DFT results

According to revTPSS, InAl2NAsP (Pm) (SL with (m, n) = (1, 1)) has a V/N of 19 Å³/atom.
According to PET-OMAD-S (machine-learned potential), Mg4Ru2CuAg (P4/mmm) (1 + 1 superlattice) has a V/N of 15 Å³/atom.
In the lab, Ti2N (I41/amd) shows a volume of 12.58 Å³/atom (diffraction). According to DFT-PBEsol, δ′-Ti2N (I41/amd) has a V/N of 12 Å³/atom.
Experiment gives MgGeO3 (phase not stated) a formation enthalpy of -1208.3 kJ/mol, or -2.5046 eV/atom (298 K). At the MS0 level, post-perovskite MgGeO3 (Cmcm) shows an enthalpy of formation of -2.2 eV atom⁻¹.
According to DFT-r2SCAN, a two-dimensional (2D) nanosheet of ZrSeHI (remark: doubtful: it includes the strain energy of another functional's geometry) has an enthalpy of formation of -1.2 eV atom⁻¹.
According to SevenNet-0 (machine-learned potential), CrIr (Pmma) has an enthalpy of formation of -0.3 eV atom⁻¹.
At the r2SCAN-L level, Mg2YAg (F-43m) (remark: doubtful: it includes the strain energy of another functional's geometry) shows an enthalpy of formation of -0.2 eV atom⁻¹.
According to HSE06+D3(BJ), a sheet of ZnSnO3 (two layers, parallel, O over Zn) (remark: doubtful) has an ionization potential (IP) of 6.0 eV.
At the r2SCAN+D3(BJ) level, a two-dimensional (2D) nanosheet of VSe2H (180°-twisted bilayer, Se-on-H stacking) shows an ionization potential (IP) of 5.7 eV.
At the PET-OMAD-S+D3(BJ) (machine-learned potential) level, SrCaMo2O8 (P-1) (2 + 2 superlattice) shows a Hill shear modulus of 35.38 GPa, a polycrystalline Young's modulus (Hill) of 92.54 GPa, a ν (Hill average) of 0.308, a longitudinal sound velocity v_l (polycrystalline) of 5.204 km/s, a transverse elastic wave velocity in the polycrystal of 2.743 km/s and a θ_D from the mean sound velocity of 386.6 K.
At the AM05 level, Sn3Ge3S2Se2Te2 (Pmn21) (2 + 2 superlattice) (remark: doubtful: it includes the strain energy of another functional's geometry) shows an enthalpy of formation of -0.2 eV atom⁻¹.
At the WC level, SrCaNi2Sn2Ge4 (Aem2) (2 + 2 superlattice) shows a computed energy gap of 0.0 eV.
According to LAK, Hf4GaSn (P4/mcc) (SL with (m, n) = (1, 1)) has a R at 589 nm of 40.29 %, a refractive index at 589 nm of 3.102, an absorption index k at 589 nm of 1.988 and an absorption index k at 193 nm of 2.245.
At the SCAN+rVV10 level, BaSr3In4As4 (I4mm) shows a density of states within about 0.4 eV of the Fermi energy of 0.295 states/eV per atom.
According to optB88-vdW+U+SOC, Gd2VAsO8 (I-4m2) (SL with (m, n) = (1, 1)) has a total magnetic moment per atom of 1.2 μB per atom.
At the DFT-r2SCAN level, a sheet of GeP (two layers, parallel, P over P) shows an ionization potential (IP) of 5.7 eV.
At the DFT-PBEsol level, Ta2Nb5V5 (P2/m) (1 + 1 superlattice) shows a density of states within about 0.4 eV of the Fermi energy of 1.492 states/eV per atom.
At the rSCAN level, VWB4 (Pmmm) (SL with (m, n) = (1, 1)) (remark: doubtful: it includes the strain energy of another functional's geometry) shows an enthalpy of formation of -0.4 eV atom⁻¹.
At the PET-OMat-S (machine-learned potential) level, V2CoNiSi2 (P-6m2) (SL with (m, n) = (1, 1)) shows an enthalpy of formation of -0.5 eV atom⁻¹.
According to DFT (LDA), a two-dimensional (2D) nanosheet of WSTe (remark: doubtful) has an ionization potential (IP) of 4.5 eV.
According to DFT-r2SCAN, PtGeTe (P213) (remark: doubtful: two programs disagree under PBEsol) has an electron effective mass of 0.86 m₀.
According to PET-OMat-S (machine-learned potential), FeNiAu2 (P4mm) has an enthalpy of formation of 0.1 eV atom⁻¹.
According to DFT-r2SCAN, MgAuB4 (P6/mmm) (SL with (m, n) = (1, 1)) has a density of states within about 0.4 eV of the Fermi energy of 0.255 states/eV per atom.
According to DFT-HSE06, ordered ZnSi0.5Ge0.5PSb (P1) (SL with (m, n) = (1, 1)) has a density of 4.761 g/cm3, an average distance from each atom to its closest neighbor of 2.385 Å, a cell parameter a of 5.774 Å, a unit cell dimension b of 5.781 Å, a cell parameter along the c axis of 6.867 Å and an average bond length from Si to its 4 closest atoms of 2.422 Å.
At the DFT-PBEsol level, ordered MnRhCoAl0.5Ga0.5 (P-4m2) (SL with (m, n) = (1, 1)) shows a density of 8.950 g/cm3, an average distance from each atom to its closest neighbor of 2.514 Å, a cell parameter a of 4.112 Å, a cell parameter along the c axis of 5.820 Å, an average bond length from Ga to its 8 closest atoms of 2.524 Å and an average bond length from Al to its 8 closest atoms of 2.513 Å.
At the DFT-HSE06 level, TaVIr2 (P4/mmm) (1 + 1 superlattice) (remark: doubtful: it includes the strain energy of another functional's geometry) shows an enthalpy of formation of -0.7 eV atom⁻¹.
At the DFT-PBEsol level, ZnGa2Se2S2 (Cmm2) (SL with (m, n) = (1, 1)) shows an enthalpy of formation of -0.7 eV atom⁻¹.
At the PET-OMat-S (machine-learned potential) level, ZrTiIr4Cu2 (P4/mmm) (2 + 2 superlattice) shows an enthalpy of formation of -0.5 eV atom⁻¹.
At the DFT-PBEsol level, GaVO4 (I-4) shows a stiffness matrix element C44 of 3.06 GPa, a median optical transition energy of 6.006 eV and a ν (Hill average) of 0.150.
When TaC (Fm-3m) is measured, the volume is 11.04 Å³/atom (diffraction). At the r2SCAN+rVV10 level, B1 TaC shows a V/N of 11 Å³/atom.
According to DFT (LDA), MoCoRhAl3 (P4/mmm) (SL with (m, n) = (1, 1)) (remark: doubtful: it includes the strain energy of another functional's geometry) has an enthalpy of formation of -0.6 eV atom⁻¹.
In the lab, SnO2 (P42/mnm) shows a formation enthalpy of -580.9 kJ/mol (298 K, Barin thermochemical tables). At the MACE-MPA-0 (machine-learned potential) level, fluorite-type SnO2 (Fm-3m) shows an enthalpy of formation of -1.6 eV atom⁻¹.